Computed values

## cubic CsSbP<sub>2</sub> in Fd-3m
SevenNet-l3i5 (machine-learned potential) results
mean atomic volume: 43 Å³/atom

## KMgP in P4/nmm, -4.5% biaxial strain in the (110) plane
r2SCAN results
mean atomic volume: 23 Å³/atom

## Sr2ZrTiO6 in I4/m, -0.75% uniaxial strain along [110]
PET-MAD-S 1.6+D3(BJ) (machine-learned potential) results
mean atomic volume: 13 Å³/atom

## monoclinic Zn<sub>6</sub>GaAl<sub>3</sub>O<sub>12</sub> in Cm, +2% uniaxial strain along [001]
MACE-MPA-0 (machine-learned potential) results
mean atomic volume: 11 Å³/atom

## trigonal Mg<sub>2</sub>ZnO<sub>3</sub> in P-3m1, -3% uniaxial strain along [0001]
SevenNet-0 (machine-learned potential) results
mean atomic volume: 10 Å³/atom

## monoclinic TiSnNbS<sub>6</sub> in Cm
PBE+D3(BJ) results
mean atomic volume: 20 Å³/atom

## ZrO2 in P42/nmc, -2.25% uniaxial strain along [110]
PBEsol results
mean atomic volume: 11 Å³/atom
measured: unstrained ZrO2 (P42/nmc): volume 11.13 Å³/atom (diffraction)

## orthorhombic La<sub>2</sub>TiO<sub>5</sub> in Pnma, +2.4% uniaxial strain along [100]
r2SCAN results
mean atomic volume: 16 Å³/atom
measured: unstrained La2TiO5 (Pnma): volume 15.46 Å³/atom (293 K, diffraction)

## MgCdZn2O4 in P3m1, -1% uniaxial strain along [11-20]
PBE results
mean atomic volume: 13 Å³/atom

## PtNi3GeSi3 in Pm, at 2 GPa
MACE-MPA-0 (machine-learned potential) results
mean atomic volume: 13 Å³/atom

## trigonal InGaAlAs<sub>3</sub> in P3m1
RPBE results
mean atomic volume: 26 Å³/atom

## cubic Tl<sub>2</sub>HgBiF<sub>6</sub> in Fm-3m
PET-MAD-S 1.6 (machine-learned potential) results
mean atomic volume: 21 Å³/atom

## D03 Ni<sub>3</sub>Sn
PBE results
mean atomic volume: 13 Å³/atom
measured: volume 13.37 Å³/atom (diffraction)

## gamma-TiCu
EAM (force field) results
mean atomic volume: 15 Å³/atom
measured: volume 14.22 Å³/atom (diffraction)

## monoclinic Ga<sub>3</sub>AlN<sub>4</sub> in Cm, -1.2% uniaxial strain along [001]
PBEsol results
mean atomic volume: 11 Å³/atom

## tetragonal MnZn<sub>3</sub> in P4/mmm, -0.8% biaxial strain in the (001) plane
SevenNet-0 (machine-learned potential) results
mean atomic volume: 14 Å³/atom
measured: unstrained MnZn3 (Pm-3m): volume 14.38 Å³/atom (diffraction)